Measurements on AlSb (F-43m) find a highest zone-centre phonon of 319 cm⁻¹ (infrared reststrahlen reflectivity). When AlSb in P4_2/mnm is calculated with DFT-PBEsol (remark: without LO-TO splitting), the top optical phonon is 328 cm⁻¹.

We ran DFT-HSE06 on Li2ThPbSe4 in P2/m and found that its calculated band gap is 1.85 eV.

When B2NAs in Pmn2_1 is calculated with OFR2, the volume is 9.6 Å³ per atom.

When TiV2Sb in P4_2/mmc is calculated with r2SCAN+D3(BJ), the density of states within about 0.2 eV of the Fermi level is 1.147 states/eV per atom.